Calculated properties

[HSE06] trigonal Sn3SiS2Se6 in P-3m1, no. 164: calculated smallest direct gap = 1.435 eV
[HSE06] tetragonal Li2TaVO6 (lithium tantalum vanadium oxide) in P4/m, no. 83: calculated smallest direct gap = 2.140 eV
[HSE06@PBE] Se2S in C2, -3% biaxial strain in the (001) plane: calculated smallest direct gap = 1.334 eV
[PBE0] orthorhombic Na2FeO3 (sodium iron oxide) in Cmc21, no. 36 (remark: doubtful: the step to a band edge, which was taken from another method's bands, may not hold here): calculated smallest direct gap = 2.991 eV
[r²SCAN] rhombohedral YBiAl2O6 (yttrium bismuth aluminum oxide) in R32, no. 155, fixed LaBiAl2O6 cell: calculated smallest direct gap = 3.109 eV
[GLLB-SC] PbGeO2 in Cm, at 8 GPa: calculated smallest direct gap = 2.049 eV
[GLLB-SC] BaSrTi2O6 in P4/mmm, -1.5% biaxial strain in the (110) plane: calculated smallest direct gap = 3.914 eV; vs measured: BaSrTi2O6 (alloy, Pm-3m): smallest direct gap 3.96 eV (film, optical transmittance)
[HSE03] rhombohedral Zn2BVO6 in R3, no. 146: calculated smallest direct gap = 3.913 eV
[HSE06] cubic perovskite cesium tin bromide, ε_biax = +2.4% in the (111) plane: calculated smallest direct gap = 0.597 eV
[PBE] rhombohedral NaNbO3 (sodium niobate) in R3m, no. 160, ε_biax = -1.5% in the (0001) plane: calculated smallest direct gap = 3.349 eV; vs measured: unstrained NaNbO3 (Pbcm): smallest direct gap 4.45 eV (295 K, spectroscopic ellipsometry)
[GW (G0W0 from PBEsol)] rhombohedral MgSiN2 (magnesium silicon nitride) in R3m, no. 160: calculated smallest direct gap = 2.946 eV; vs measured: MgSiN2 (Pna21): smallest direct gap 6.35 eV (film, optical transmittance)
[LDA] trigonal ordered In0.5Al0.5P in P3m1, no. 156, +1% axial strain in the [1-100] direction: calculated smallest direct gap = 1.097 eV; vs measured: In0.5Al0.5P (alloy, F-43m): smallest direct gap 2.61 eV (film, 6e+17 carriers per cm³, p-type cladding layer in laser structure, photoreflectance)
[HSE06@PBE] rhombohedral SnZrO3 (tin zirconium oxide) in R3m, no. 160: calculated smallest direct gap = 3.696 eV
[GW (G0W0 from PBE)] cubic strontium hafnate in Pm-3m, no. 221, 4 GPa: calculated smallest direct gap = 5.857 eV; vs measured: SrHfO3 (Pnma): band gap 6.1 eV (film, spectroscopic ellipsometry)
[r²SCAN] SnSi5C6 in P3m1: calculated smallest direct gap = 2.781 eV
[GFN1-xTB (tight binding)] 10H-silicon carbide in P3m1, no. 156, -3.6% axial strain in the [0001] direction: calculated smallest direct gap = 3.020 eV; vs measured: unstrained SiC (3C, F-43m): smallest direct gap 6.0 eV (298 K)
[HSE06@PBE] rhombohedral Li2Na2TeSe in R3m, no. 160: calculated smallest direct gap = 2.906 eV
[HSE06@PBE] ZrPtS4 (zirconium platinum sulfide), sheet: calculated smallest direct gap = 1.976 eV
[SCAN] cubic Ti-Pd-Pt-Sn compound Ti4PdPt3Sn4 in P-43m, no. 215: calculated smallest direct gap = 0.922 eV
[r²SCAN] tetragonal Sr2NaSiI in P4mm, no. 99, shear strain of +6.75% between the [100] and [001] directions (remark: doubtful: the gap is so narrow that the bands may be crossed or inverted): calculated smallest direct gap = 0.143 eV
[PBE] hexagonal Cd3Cs2N2Se in P6/mmm, no. 191, fixed Cs2Zn3N2Se cell (remark: doubtful): calculated smallest direct gap = 1.236 eV
[PBE0@PBE] alpha-hafnium nitride bromide, 8 GPa: calculated smallest direct gap = 3.936 eV
[PBE] monoclinic La2YLuO6 (lanthanum yttrium lutetium oxide) in Cm, no. 8: calculated smallest direct gap = 4.111 eV
[LDA] Na3LiCl3I in R3m, +1% biaxial strain in the (0001) plane: calculated smallest direct gap = 2.801 eV